## SnSiO₄ in Cmmm
HSE06 results
calculated minimum vertical band gap: 4.015 eV

## SnCd₅O₆ (tin cadmium oxide) in P31m
PBEsol results
calculated band gap: 0.00 eV

## Ge₄SSe₂Te in Cm
PBE+D2 results
direction-averaged hole mass mh (harmonic mean): 0.406 mₑ

## rock-salt KBr in Fm-3m
LDA results
G_VRH: 9.85 GPa
Hill Young's modulus EH: 25.59 GPa
elastic stiffness coefficient c11: 52.68 GPa
elastic stiffness coefficient c12: 5.35 GPa
elastic stiffness coefficient c44: 4.97 GPa
measured: shear modulus 7.85 GPa, Young's modulus 26.9 GPa (cubic, single crystal), C11 34 GPa (single crystal, 298 K), C12 5.8 GPa (cubic, single crystal, 298 K), C44 5.07 GPa (cubic, single crystal, 298 K)

## L12 Ni₃Ge
PBEsol results
avg. Fermi velocity vF: 1.627 10⁵ m/s

## SnPtS4, sheet, -1% biaxial strain in its plane
PBEsol results
ionization potential (IP): 6.19 eV

## CrMoC2 in R-3m, +1% biaxial strain in the (0001) plane
rSCAN results
density of states within about 0.2 eV of the Fermi energy: 0.414 states/eV per atom
avg. Fermi velocity vF: 3.815 10⁵ m/s
near-EF spin polarization: 15.79 %
largest atomic spin magnetic moment: 2.402 Bohr magnetons
strain energy: 2.993 meV per atom
average in-plane normal stress (+ tensile, − compressive): 5.108 GPa

## Cs₂LiYCl₆ (cesium lithium yttrium chloride) in P4/mmm, P4/mmm order with 67% unlike pairs
rev-vdW-DF2 results
calculated band gap: 3.63 eV
measured: Cs2LiYCl6 (Fm-3m): band gap 7.5 eV (estimate from optical spectroscopy)

## Mg3Zn2CdS3Se3 in P31m, +1.2% uniaxial strain along [0001]
PBEsol results
me*: 0.15 mₑ

## AlMgSe₂I in P2/m, +1.8% shear strain between [001] and [010]
PBE+D3(BJ) results
strain energy: 0.315 meV per atom
tangential stress: 0.210 GPa

## GeSi₄ in Imma
PBE results
volume: 21.0 Å³/atom

## 3R graphite (C), started as R-3m (form 1)
GFN1-xTB (tight binding) results
bulk modulus B0: 180 GPa
measured: C (diamond, Fd-3m): bulk modulus 435 GPa

## GeSi₃O₈ in P3, at 1.5 GPa
r2SCAN results
cell parameter a: 4.972 angstrom
lattice constant c: 8.712 angstrom
ρ: 2.536 g/cm3
avg. NN distance rNN: 1.615 angstrom
min. Si–1NN distance: 1.597 angstrom
maximum distance from Si to its first-shell neighbors: 1.618 angstrom

## NbTiCN in R3m
LDA (VWN) results
density of states within about 0.2 eV of the Fermi energy: 0.355 states/eV per atom

## Ru₃Co intermetallic in P-6m2
PBEsol results
calculated band gap: 0.00 eV

## β-Si₃N₄, +2% biaxial strain in the (10-10) plane, other dimensions held
PBEsol results
me*: 0.50 mₑ
measured: Si3N4 (amorphous): electron mass 0.5 m_e (film, approximate value)